Calculated properties

| crystal | space group | system | measured | theory | remark | result |
|---|---|---|---|---|---|---|
| CdSe | Fm-3m | +1% biaxial strain in the (001) plane | - | optB86b-vdW | - | mean density of states in a window of roughly ±0.2 eV centred on EF 0.330 states/eV per atom; average band velocity magnitude at EF 3.925 10⁵ m/s; E(ε) − E(0) 1.471 meV per atom; avg. in-plane stress (+ = tension) 1.221 GPa |
| Cd₃SeSTe | C222₁, no. 20 | - | - | r2SCAN+D4 | - | E_f -0.7 eV/atom |
| NiLaCa₂Ba | P4/mmm, no. 123 | - | - | DFT-PBEsol | - | basal-plane ρλ 32.47 10⁻¹⁶ Ω m²; product of resistivity and electron mean free path along the c direction 21.70 10⁻¹⁶ Ω m²; Hill-averaged Poisson ratio 0.258; polycrystalline longitudinal sound velocity 3.506 km/s; polycrystalline transverse sound velocity 2.002 km/s; θD from the mean sound velocity 201.8 K |
| AgZnSrBa | F-43m, no. 216 | - | - | DFT-HSE06 | - | volume 33 Å³/atom |
| CuAu₇ | Fm-3m, no. 225 | - | - | rev-vdW-DF2 | - | volume 17 Å³/atom |
| ZnCuPt₂ | Pmm2, no. 25 | - | - | DFT-r2SCAN | - | intrinsic resistivity at 300 K 5 uOhm cm |
| AlGa₂Cu₂ | P-3m1, no. 164 | - | - | rSCAN | - | mean density of states in a window of roughly ±0.2 eV centred on EF 0.328 states/eV per atom |
| Cu₈Ru | I4/mmm, no. 139 | at 9 GPa | - | DFT-PBEsol | - | mean density of states in a window of roughly ±0.2 eV centred on EF 0.654 states/eV per atom |
| SnSi₄Ge₂C | Pm, no. 6 | - | - | DFT-r2SCAN | - | mean density of states in a window of roughly ±0.4 eV centred on EF 0.123 states/eV per atom; maximum zone-centre vibrational frequency of the computational cell 747.2 cm-1; excess enthalpy over a mechanical mixture of Pm SnSi₆C and Pm SnGe₆C -5.665 meV per atom |
| RuHf₃ | Immm, no. 71 | - | - | DFT-r2SCAN | - | mean density of states in a window of roughly ±0.2 eV centred on EF 0.776 states/eV per atom; average band velocity magnitude at EF 3.396 10⁵ m/s |
| Mn3WB8 | Fmmm | - | - | DFT-PBEsol | doubtful: the cell and its end members may not have kept one structure | excess enthalpy over a mechanical mixture of P6/mmm MnB₂ and P6/mmm WB₂ 21.99 meV per atom |
| BaAgP | P-6m2 | -3% uniaxial strain along [0001] | unstrained BaAgP (P63/mmc): volume = 25.76 Å³/atom (diffraction) | DFT-r2SCAN | - | volume 26 Å³/atom |
| Zn₆Zr | Fm-3m, no. 225 | - | - | DFT-PBEsol | doubtful | mean density of states in a window of roughly ±0.2 eV centred on EF 0.917 states/eV per atom |
| Al₆Ni₂WNb₃ | R3m, no. 160 | - | - | DFT-PBEsol | - | theoretical electronic band gap 0.0 eV |
| Sn₂InPtBa | Imm2, no. 44 | +1.6% biaxial strain in the (001) plane | - | SG4 | - | mean density of states in a window of roughly ±0.2 eV centred on EF 0.409 states/eV per atom; E(ε) − E(0) 3.645 meV per atom; avg. in-plane stress (+ = tension) 1.415 GPa |
| NiPdGe | P4/nmm, no. 129 | - | - | DFT-PBEsol | - | mean density of states in a window of roughly ±0.2 eV centred on EF 0.159 states/eV per atom; free-carrier plasma energy averaged over all directions 3.334 eV; ωp (basal plane) 3.389 eV; ωp ∥ c 3.222 eV; ρ0λ averaged over transport directions 27.65 10⁻¹⁶ Ω m²; basal-plane ρλ 25.87 10⁻¹⁶ Ω m² |
| rock-salt yttrium monoselenide | Fm-3m, no. 225 | - | volume = 23.76 Å³/atom (diffraction) | PET-OMat-S (machine-learned potential) | - | volume 24 Å³/atom |
| Ga₃NPAs | P3m1, no. 156 | - | - | DFT-PBEsol | doubtful | product of resistivity and electron mean free path along the c direction 153.3 10⁻¹⁶ Ω m² |
| lead dioxide | I4/m, no. 87 | - | - | TM | - | theoretical minimum vertical band gap 0.760 eV |
| HgPd₇ | Fm-3m, no. 225 | - | - | DFT-HSE06 | - | E_f -0.1 eV/atom |
| BiNb₂Cs₃O₉ | P-3m1, no. 164 | - | - | MACE-MPA-0 (machine-learned potential) | without LO-TO splitting | maximum zone-center phonon frequency (no LO-TO splitting) 642 cm-1 |
| HgSr₂O₂Br₂ | C2/m, no. 12 | - | - | WC | - | bulk modulus 48 GPa |
| Sc₄Ba₃O₉ | R-3, no. 148 | - | - | DFT-PBEsol | without LO-TO splitting | maximum zone-center phonon frequency (no LO-TO splitting) 717 cm-1 |
| ZrTeHCl | R3m, no. 160 | - | - | HSE06+D3 | - | theoretical electronic band gap 2.2 eV |